First-principles data

rigid-ion Morse (force field) run on rutile SnO₂ in P4₂/mnm, tetragonal, -3% biaxial strain in the (001) plane finished: volume per atom = 11 A^3/atom; vs experiment: unstrained SnO2 (P42/mnm): volume = 11.92 Å³/atom (diffraction)
r²SCAN run on Ca₄CBr₄ in I4/mmm, tetragonal, on the lattice of Ca4CCl4 finished: ⟨dNN⟩ = 2.703 Å, average distance from the Br site to the atoms in its nearest-neighbour shell = 3.085 Å
r²SCAN run on CeCdCuO₄ in I4mm, tetragonal, +1.5% uniaxial strain along [110] finished: lattice parameter a = 3.895 Å, cell length c = 11.65 Å, D_calc = 7.143 g/cc, ⟨dNN⟩ = 2.126 Å, distance from copper to the closest atom in its first coordination shell = 1.951 Å, first-shell Cu bond distance (max.) = 1.951 Å
MACE-MPA-0 (machine-learned potential) run on MoTaC₂ in P3̄m1, trigonal finished: K0 = 406 GPa
EDIP (force field) run on 21R-SiC, +1.2% biaxial strain in the (0001) plane finished: volume per atom = 11 A^3/atom; vs experiment: unstrained SiC (P3m1): volume = 10.34 Å³/atom (diffraction)
GGA-PBE run on W₂MoGeSi₅ in Cm, monoclinic, +1.5% uniaxial strain along [001] finished: calculated VBM–CBM gap = 0.0 eV
PBE+D3 run on CuAu-ordered Ga₂PAs finished: harmonic average of the effective mass of holes over crystal directions = 0.126 mₑ
GGA-PBEsol run on ZrN in P63/mmc, +0.75% uniaxial strain along [11-20] finished: electronic density of states near the Fermi level (within about 0.2 eV) = 0.256 states/eV per atom
GGA-PBE run on Fe₅B₂Ge in I4/mcm, tetragonal finished: calculated VBM–CBM gap = 0.0 eV
SevenNet-l3i5 (machine-learned potential) run on MgZn₅O₆ in Cm, monoclinic, +0.8% biaxial strain in the (001) plane finished: volume per atom = 12 A^3/atom
HSEsol run on Cu₂Ga₂S₃Se in Pc, monoclinic (remark: doubtful: it includes the strain energy of another functional's geometry) finished: energy difference ΔE with respect to the C2 arrangement having 50% dissimilar-atom pairs = 0.942 meV per atom
GGA-PBEsol run on In5PAs4 in I-4, +1% biaxial strain in the (001) plane finished: calculated VBM–CBM gap = 0.0 eV
GGA-PBE run on LaAgOS in P3m1, trigonal finished: wavenumber of the lowest-lying optical phonon at the Brillouin zone centre (negative if imaginary) = 15.80 cm-1
GGA-PBEsol run on PbGeSi₂O₈ in C2, monoclinic finished: calculated VBM–CBM gap = 2.0 eV
GGA-PBE run on HfSnSiGeTe₈, atomically thin sheet (remark: doubtful) finished: ionisation energy = 4.7 eV
GGA-PBE run on C40 VSi2 in P6422, -1.6% uniaxial strain along [11-20] finished: calculated VBM–CBM gap = 0.0 eV; vs experiment: unstrained VSi2 (P6222): band gap = 0 eV (a metal, no gap)
r²SCAN run on Sr₂Pt₂Cd in Immm, orthorhombic finished: first-shell Pt bond distance (max.) = 2.804 Å
GGA-PBE run on NaAgCr2F8 in Immm finished: net spin moment = 0.5 μB/atom
LAK run on Hf₂NbCN₂ in Imm2, orthorhombic finished: electronic density of states near the Fermi level (within about 0.2 eV) = 0.286 states/eV per atom
SevenNet-0 (machine-learned potential) run on WMoO₆ in P4cc, tetragonal, +1% biaxial strain in the (001) plane, other dimensions held (remark: doubtful) finished: energy relative to the unstrained structure = 0.967 meV per atom, direction-averaged in-plane stress σip (positive for tension) = 1.898 GPa
r²SCAN run on FePt₂Ni in P3m1, trigonal finished: net spin moment = 1.1 μB/atom
Stillinger-Weber (force field) run on ZnSe in R3m, rhombohedral, +1% biaxial strain in the (0001) plane finished: volume per atom = 23 A^3/atom; vs experiment: unstrained ZnSe (F-43m): volume = 22.55 Å³/atom (diffraction)
GGA-PBEsol run on cubic GeTe finished: D_calc = 6.460 g/cc, ⟨dNN⟩ = 2.952 Å, lattice parameter a = 5.905 Å, mean distance between the germanium site and the 6 closest atoms = 2.952 Å; vs experiment: density = 6.14 g/cm³ (halite), a = 6.01 Å (β, rock-salt, high-temperature phase, stable above 630-700 K)
GGA-PBEsol run on Ag₂CdHgAs₂S₆ in P1, triclinic finished: average electron effective mass = 0.50 mₑ
GGA-PBE run on rock-salt RbI in Fm-3m (remark: without LO-TO splitting) finished: highest optical phonon frequency at Γ = 65 cm-1; vs experiment: RbI (Fm-3m): highest zone-centre phonon = 76 cm⁻¹ (film, far-infrared transmission)
HSE03 run on LiCoNbO₄ in P4₃22, tetragonal finished: calculated VBM–CBM gap = 2.8 eV
GGA-PBE run on MnFePtNi in Pmmm, orthorhombic finished: electronic density of states near the Fermi level (within about 0.2 eV) = 1.072 states/eV per atom, average band velocity magnitude at EF = 2.931 10⁵ m/s, spin polarisation near the Fermi level = -45.30 %, largest on-site spin moment = 3.338 μ_B
GGA-PBEsol run on IrGa₃ in P4₂/mnm, tetragonal finished: lattice parameter a = 6.509 Å, cell length c = 6.609 Å, D_calc = 9.521 g/cc, ⟨dNN⟩ = 2.451 Å; vs experiment: a = 6.462, c = 6.569 Å (powder XRD)
r²SCAN run on Li₂CdPd in Fm3̄m, cubic finished: calculated VBM–CBM gap = 0.0 eV
PET-OMat-S (machine-learned potential) run on TaNi₆Ge₃Si₃ in P6̄m2, hexagonal finished: wavenumber of the lowest-lying optical phonon at the Brillouin zone centre (negative if imaginary) = -93.77 cm-1
GGA-PBEsol run on MoVS2Se2 in P3m1 finished: net spin moment = 0.1 μB/atom
GGA-PBEsol run on Ba₂NiCl₄I₂ in I4/mmm, tetragonal finished: D_calc = 3.944 g/cc, ⟨dNN⟩ = 2.573 Å, lattice parameter a = 7.736 Å, cell length c = 10.26 Å, mean distance between the nickel site and the 4 closest atoms = 2.297 Å